Calculated properties

1. 2H-zinc sulfide: PBEsol mean lattice thermal conductivity at 300 K 41.73 W/(m K), lattice thermal conductivity across the c axis at 300 K 41.77 W/(m K), lattice thermal conductivity along the c axis at 300 K 41.65 W/(m K), mean lattice thermal conductivity at 300 K with a single isotope of each element 47.60 W/(m K) [observed: ZnS (cubic, F-43m): thermal conductivity 27 W/(m K) (single crystal, undoped); ZnS (phase not stated): thermal conductivity 0.27 W/(cm K) (300 K, pulse method); ZnS (wurtzite, P63mc): thermal conductivity 27 W/(m K) (in the basal plane)]
2. Mg3ZnO4 [P-43m], at 8 GPa: r²SCAN mean lattice thermal conductivity at 300 K 43.95 W/(m K), mean lattice thermal conductivity at 300 K with a single isotope of each element 47.97 W/(m K)
3. AlBN2 [R3m], at 10 GPa: PET-MAD-S 1.6 (machine-learned potential) mean lattice thermal conductivity at 300 K 82.30 W/(m K), lattice thermal conductivity across the c axis at 300 K 93.63 W/(m K), lattice thermal conductivity along the c axis at 300 K 59.62 W/(m K), mean lattice thermal conductivity at 300 K with a single isotope of each element 84.29 W/(m K)
4. Ta2O5 (tantalum pentoxide) [Cmmm], +1% biaxial strain in the (001) plane: PBEsol (remark: doubtful) mean lattice thermal conductivity at 300 K 12.88 W/(m K), mean lattice thermal conductivity at 300 K with a single isotope of each element 12.88 W/(m K) [observed: Ta2O5 (phase not stated): thermal conductivity 0.2 W/(m K) (thin film coating, photothermal displacement)]
5. ordered ZnS0.5Se0.5 [P3m1], at 2 GPa: PET-MAD-S 1.6+D3(BJ) (machine-learned potential) mean lattice thermal conductivity at 300 K 19.66 W/(m K), lattice thermal conductivity across the c axis at 300 K 20.82 W/(m K), lattice thermal conductivity along the c axis at 300 K 17.34 W/(m K), mean lattice thermal conductivity at 300 K with a single isotope of each element 20.64 W/(m K)
6. SrZnAsF [P4/nmm]: PET-MAD-S 1.6 (machine-learned potential) mean lattice thermal conductivity at 300 K 3.950 W/(m K), lattice thermal conductivity across the c axis at 300 K 4.622 W/(m K), lattice thermal conductivity along the c axis at 300 K 2.604 W/(m K), mean lattice thermal conductivity at 300 K with a single isotope of each element 3.972 W/(m K)
7. Be3ZnO4 [I-42m]: r²SCAN mean lattice thermal conductivity at 300 K 36.43 W/(m K), lattice thermal conductivity across the c axis at 300 K 36.49 W/(m K), lattice thermal conductivity along the c axis at 300 K 36.32 W/(m K), mean lattice thermal conductivity at 300 K with a single isotope of each element 38.41 W/(m K)
8. Al4P2AsSb [Pmm2], at 0.5 GPa: PET-OMAD-S+D3(BJ) (machine-learned potential) mean lattice thermal conductivity at 300 K 26.12 W/(m K), mean lattice thermal conductivity at 300 K with a single isotope of each element 26.43 W/(m K)
9. Ga3P2Sb [I-4m2], +1.6% biaxial strain in the (001) plane: PET-OMat-S (machine-learned potential) mean lattice thermal conductivity at 300 K 19.30 W/(m K), lattice thermal conductivity across the c axis at 300 K 22.53 W/(m K), mean lattice thermal conductivity at 300 K with a single isotope of each element 19.88 W/(m K)
10. Sc2InN3 [I4/mmm]: PET-OMat-S+D3(BJ) (machine-learned potential) mean lattice thermal conductivity at 300 K 16.28 W/(m K), lattice thermal conductivity across the c axis at 300 K 18.69 W/(m K), mean lattice thermal conductivity at 300 K with a single isotope of each element 16.30 W/(m K)
11. Cd2MgSe2Te [P3m1]: PET-MAD-S 1.6 (machine-learned potential) mean lattice thermal conductivity at 300 K 6.233 W/(m K), lattice thermal conductivity across the c axis at 300 K 6.719 W/(m K), lattice thermal conductivity along the c axis at 300 K 5.261 W/(m K), mean lattice thermal conductivity at 300 K with a single isotope of each element 6.396 W/(m K)
12. Ga2AlAs3 [P3m1], at 4 GPa: PET-MAD-S 1.6+D3(BJ) (machine-learned potential) mean lattice thermal conductivity at 300 K 39.61 W/(m K), lattice thermal conductivity across the c axis at 300 K 41.70 W/(m K), lattice thermal conductivity along the c axis at 300 K 35.44 W/(m K), mean lattice thermal conductivity at 300 K with a single isotope of each element 40.23 W/(m K)
13. rutile hafnium oxide: PBEsol (remark: doubtful: two programs disagree under PBEsol) mean lattice thermal conductivity at 300 K 25.51 W/(m K), lattice thermal conductivity across the c axis at 300 K 22.13 W/(m K), lattice thermal conductivity along the c axis at 300 K 32.26 W/(m K), mean lattice thermal conductivity at 300 K with a single isotope of each element 25.65 W/(m K) [observed: HfO2 (monoclinic, P21/c): thermal conductivity 1.67 W/(m K) (311 K); HfO2 (phase not stated): thermal conductivity 1.73 W/(m K) (ceramic, density 9.0 g/cm3), thermal conductivity 1.14 W/(m K) (298 to 698 K)]
14. B6AsN5 [P31m]: PET-OMAD-S (machine-learned potential) mean lattice thermal conductivity at 300 K 88.73 W/(m K), lattice thermal conductivity across the c axis at 300 K 85.15 W/(m K), lattice thermal conductivity along the c axis at 300 K 95.89 W/(m K), mean lattice thermal conductivity at 300 K with a single isotope of each element 97.11 W/(m K)
15. CdSiP2 [I-42d], at 2 GPa: PET-OMAD-S (machine-learned potential) mean lattice thermal conductivity at 300 K 9.996 W/(m K), lattice thermal conductivity across the c axis at 300 K 10.32 W/(m K), lattice thermal conductivity along the c axis at 300 K 9.344 W/(m K), mean lattice thermal conductivity at 300 K with a single isotope of each element 10.30 W/(m K) [observed: CdSiP2 (I-42d) at ambient pressure: thermal conductivity 13.6 W/(m K) (295 K); CdSiP2 (chalcopyrite, I-42d) at ambient pressure: thermal conductivity 13.6 W/(m K) (single crystal)]
16. ZrS2 [R-3m]: PET-OMat-S+D3(BJ) (machine-learned potential) mean lattice thermal conductivity at 300 K 9.973 W/(m K), lattice thermal conductivity across the c axis at 300 K 13.38 W/(m K), lattice thermal conductivity along the c axis at 300 K 3.161 W/(m K), mean lattice thermal conductivity at 300 K with a single isotope of each element 10.11 W/(m K) [observed: ZrS2 (P-3m1): thermal conductivity 2.22 W/(m K)]